DFT results

Within B3LYP, S (space group P3221) (at 1.5 GPa) is found to have a calculated lowest direct band-gap energy E_dir of 3.315 eV.
Within PBE0@PBE, InGa7Te3Se5 (space group P3m1) is found to have a calculated lowest direct band-gap energy E_dir of 1.450 eV.
zinc-blende Si0.5Ge0.5 (space group F-43m) ((001)-plane biaxial strain: +1%, cell clamped out of plane) was studied in GW (G0W0 from LDA), where its calculated lowest direct band-gap energy E_dir equals 1.980 eV.
ordered Zn0.5Hg0.5S (space group P3m1) was studied in HSE06@PBE, where its calculated lowest direct band-gap energy E_dir equals 1.447 eV.
Within GLLB-SC, Th3P4-type Hf3N4 is found to have a calculated lowest direct band-gap energy E_dir of 2.356 eV. Experiment gives Hf3N4 (I-43d) a band gap of 1.8 eV (at an unstated temperature, by x-ray absorption and emission).
Within GW (G0W0 from PBE), AlTaO4 (space group P-4m2) is found to have a calculated lowest direct band-gap energy E_dir of 4.582 eV.
Within HSE06@PBE, PbZnO2 (space group P4mm) is found to have a calculated lowest direct band-gap energy E_dir of 3.184 eV.
Within HSE06@PBE, ZnSiO3 (space group R32) (+2% biaxial strain in the (0001) plane) is found to have a calculated lowest direct band-gap energy E_dir of 5.397 eV.
Sc2Ge2Te5 (space group P-3m1) (+3% biaxial strain in the (0001) plane, other dimensions held) was studied in DFT (LDA), where its calculated lowest direct band-gap energy E_dir equals 0.773 eV.
Cu2InGaO4 (space group P-3m1) (-1% uniaxial strain along [0001]) was studied in DFT (PBEsol), where its calculated lowest direct band-gap energy E_dir equals 1.039 eV.
MgZn2O3 (space group Imm2) (biaxial ε∥ = +3%, (001) plane) was studied in DFT (PBEsol), where its calculated lowest direct band-gap energy E_dir equals 1.307 eV. Experiment gives MgZn2O3 (alloy, P63mc) a band gap of 3.99 eV (film, optical transmission).
ZrSi5C6 (space group P3m1) was studied in HSE06@PBE, where its calculated lowest direct band-gap energy E_dir equals 1.787 eV.
CdHg2ZnS4 (space group Cm) was studied in LDA+U, where its calculated lowest direct band-gap energy E_dir equals 0.149 eV.
GeSiN2O (space group P21) (biaxial ε∥ = -2.4%, (001) plane) was studied in HSE06@PBE, where its calculated lowest direct band-gap energy E_dir equals 5.666 eV.
PbTi2SnO6 (space group P4/mmm) (at 4.5 GPa) was studied in TPSS, where its calculated lowest direct band-gap energy E_dir equals 1.221 eV.
Within DFT (PBE), BeCd2HgTe4 (space group Pmm2) is found to have a calculated lowest direct band-gap energy E_dir of 0.664 eV.
Within GLLB-SC, zinc-blende AlAs (space group F-43m) (-1.6% biaxial strain in the (110) plane) is found to have a calculated lowest direct band-gap energy E_dir of 3.262 eV. Measurements on unstrained AlAs (cubic, F-43m) find a smallest direct gap of 2.95 eV.
BiPF10 (space group P-1) ((010)-plane biaxial strain: +3%, cell clamped out of plane) was studied in HSE06@PBE, where its calculated lowest direct band-gap energy E_dir equals 3.895 eV.
RbBiO2 (space group R-3m) was studied in HSE06+D3(BJ)-ATM, where its calculated lowest direct band-gap energy E_dir equals 2.676 eV.
Within HSE06@PBE, α-Li2O (biaxial ε∥ = -2%, (111) plane) is found to have a calculated lowest direct band-gap energy E_dir of 7.354 eV.
ilmenite-type LiNbO3 (space group R-3) (at 4 GPa) was studied in AM05, where its calculated lowest direct band-gap energy E_dir equals 3.764 eV. Experiment gives LiNbO3 (R3c) at ambient pressure a smallest direct gap of 3.9 eV (single crystal, 298 K, direct transition).
Within HSE06@PBE, Sr2ZnWO6 (space group Fm-3m) (at 4 GPa) is found to have a calculated lowest direct band-gap energy E_dir of 4.908 eV.
cubic perovskite CsSnBr3 was studied in PBEsol+D3(BJ), where its calculated lowest direct band-gap energy E_dir equals 0.580 eV.
Within PBE0, HfTiO4 (space group I-4m2) (at 20 GPa) is found to have a calculated lowest direct band-gap energy E_dir of 5.089 eV.
Within hybrid DFT (HSE06), PbAl2TiO6 (space group I-42m) (at 10 GPa) is found to have a calculated lowest direct band-gap energy E_dir of 2.016 eV.
Within DFT (PBE), a 2D sheet of CoIrCl6 (in-plane εxx = εyy = +2.25%) is found to have a calculated lowest direct band-gap energy E_dir of 0.917 eV.
Within DFT (LDA), BaPbTi2O6 (space group I4mm) is found to have a calculated lowest direct band-gap energy E_dir of 1.999 eV.
Within PBE0, Sn3SiGe4 (space group Cm) (+1% biaxial strain in the (001) plane, other dimensions held) (remark: doubtful: the k-mesh, or the interpolation on it, may be too coarse) is found to have a calculated lowest direct band-gap energy E_dir of 0.479 eV.
Pb3ZrTi2O9 (space group Pmm2) ((010)-plane biaxial strain: +3%, cell clamped out of plane) was studied in DFT (LDA), where its calculated lowest direct band-gap energy E_dir equals 2.203 eV.
Sr2ZrTiO6 (space group P4mm) (at 6 GPa) was studied in PBE0, where its calculated lowest direct band-gap energy E_dir equals 4.954 eV.
Within hybrid DFT (HSE06), Na2Al2SSe3 (space group P3m1) is found to have a calculated lowest direct band-gap energy E_dir of 0.705 eV.
CO2 (space group C2/c) was studied in DFT (r2SCAN), where its calculated lowest direct band-gap energy E_dir equals 7.683 eV.